Simulation summary

GGA-PBEsol gives a (100)-oriented surface of CaLa2As2 in P4/mbm (4.0 Å thick) a work function of 3.14 eV. HSE gives BaLa3 in P4/mmm a calculated VBM–CBM gap of 0.00 eV. GW (G0W0 from r2SCAN) predicts that Sb_{Ga} (site 1 of 2) in alpha′-Ga2S3 in Cc (1 out of 24) has a calculated width of the largest electronic gap close to EF of 2.870 eV and a calculated energy gap between occupied and unoccupied states of 2.870 eV. In the lab, undoped Ga2S3 (monoclinic, Cc) shows a band gap of 3.05 eV (single crystal, 300 K, thermoreflectance). GGA-PBEsol predicts that Mg3CoF8 in C2/m has a formation energy from the elements of -3.06 eV atom⁻¹. rev-vdW-DF2 predicts that Ta2ZnBr6 in C2/m has a formation energy from the elements of -0.88 eV atom⁻¹. r²SCAN predicts that TiVGe in I4/mmm has a density of states within about 0.4 eV of the Fermi energy of 0.594 states/eV per atom. r2SCAN+D3(BJ)-ATM+SOC predicts that neutral La_{Al} (site 2 of 5) in La2AgAl7 in P-4m2 (40 atoms per supercell, pure elements as reference) has an energy of formation of 2.34 eV. r²SCAN predicts that a (110)-oriented surface of L10 PtHg (16.8 Å thick) (remark: doubtful) has a density of states within about 0.2 eV of the Fermi energy of 0.312 states/eV per atom. HSE gives a (110) film of LiCaCoH6 (about 9 Å thick, with F for the outermost H) an E_vac − E_VBM of 6.68 eV. PBEsol+D3(BJ) predicts that a (11-20)-oriented surface of ordered K0.5Na0.5GeAs in P3m1 (7.6 Å thick) has an E_vac − E_VBM of 3.11 eV. HSE gives Ga_{Cu} (site 1 of 2) in kesterite Cu2ZnSnS4 (1 out of 10) a calculated energy gap between occupied and unoccupied states of 0.000 eV. r²SCAN gives neutral Ta_{Hf} in HfTaC2 in R-3m (supercell of 28 atoms) a mean radial shift ⟨Δr⟩ of the defect's first neighbours (negative if inward) of -0.030 angstrom and a maximum host-atom displacement of 0.030 angstrom. r²SCAN gives Zn_{Al} in Ir3RhAl4 in I4/mmm (1 out of 16) a cell parameter a of 4.226 angstrom, a c of 11.96 angstrom, a mean dopant–neighbour distance over the 8 closest atoms of 2.606 angstrom and an atomic volume change ΔΩ/Ω0 of -0.094 %. r²SCAN gives a (110)-oriented surface of CuInSn2 in P4/mmm (4.5 Å thick) (remark: doubtful) a density of states within about 0.2 eV of the Fermi energy of 0.530 states/eV per atom. r²SCAN gives a (10-10)-oriented surface of TaFeGe in P-62m (16.1 Å thick) a magnetic moment per atom of 0.72 μB/atom. sX-LDA predicts that a (100)-oriented surface of BaAg2HfSe4 in I222 (10.0 Å thick) has an E_vac − E_VBM of 6.32 eV. rVV10 predicts that NiTeS in P3m1 has a formation energy from the elements of -0.27 eV atom⁻¹. MS-B86bl gives Au substituting for Ru (14-fold site) in CaNb2Ru3 in P4/mmm (1 in 12) (remark: doubtful: it includes the strain energy of another functional's geometry) an energy of substitution of 0.97 eV. HSE gives a (110)-oriented surface of CV2 in Pbcn (7.1 Å thick) (remark: doubtful: it includes the strain energy of another functional's geometry) a surface formation energy of 3.37 J m-2. r²SCAN predicts that the (11-20) surface of VNbCSn in P-6m2 (4.7 Å film) has an average nearest-neighbor distance of 2.225 angstrom, a film thickness (nucleus to nucleus) of 3.992 angstrom and a shortest nearest-neighbor distance of 1.981 angstrom. r2SCAN+rVV10 gives a (001)-oriented surface of MnSe2O5 in C2/c (12.7 Å thick) a maximum spin magnetic moment on a single atom of 4.414 μ_B. GW (G0W0 from r2SCAN) predicts that an ultrathin sheet of ordered GaTe0.25Se0.25S0.5 in Pm (number of layers: 2) has a calculated VBM–CBM gap of 2.57 eV. r2SCAN+SOC gives CaZn2Si2 in I4/mmm a density of states within about 0.4 eV of the Fermi energy of 0.193 states/eV per atom. optPBE-vdW gives Ge_{As} (3-fold site) in Ba2SrIn2As4 in P-1 (1 out of 16) (remark: doubtful: it includes the strain energy of another functional's geometry) an energy of substitution of 0.91 eV. HSE gives Ta2Cu3Ga in P2/m a density of states within about 0.4 eV of the Fermi energy of 0.573 states/eV per atom. GGA-PBEsol predicts that ordered YAgSTe0.5Se0.5 in P1 has a calculated VBM–CBM gap of 0.72 eV. r²SCAN gives In_{Ti} in B11 TiAg in P4/nmm (1 out of 16) an energy of substitution of 0.17 eV. EAM (force field) predicts that Mg4Au3Cu in R-3m (remark: without LO-TO splitting) has an ω_max(Γ) of 284 cm-1. MS0 predicts that neutral V_{Gd} in KGdS2 in R-3m (supercell of 28 atoms) has a total magnetic moment per cell of 39 μ_B and a maximum spin magnetic moment on a single atom of 6.844 μ_B. HSE predicts that a (001)-oriented surface of YVO3 in Pnma (5.2 Å thick) (remark: doubtful: it includes the strain energy of another functional's geometry) has a surface formation energy of 1.45 J m-2. GAM predicts that a (11-20)-oriented surface of HCoOCl in P63mc (8.2 Å thick) has a maximum spin magnetic moment on a single atom of 2.602 μ_B. GGA-PBEsol gives the (10-10) surface of Na3Ba3AsSb2 in P-62m (14.4 Å film) a surface formation energy of 0.61 J m-2.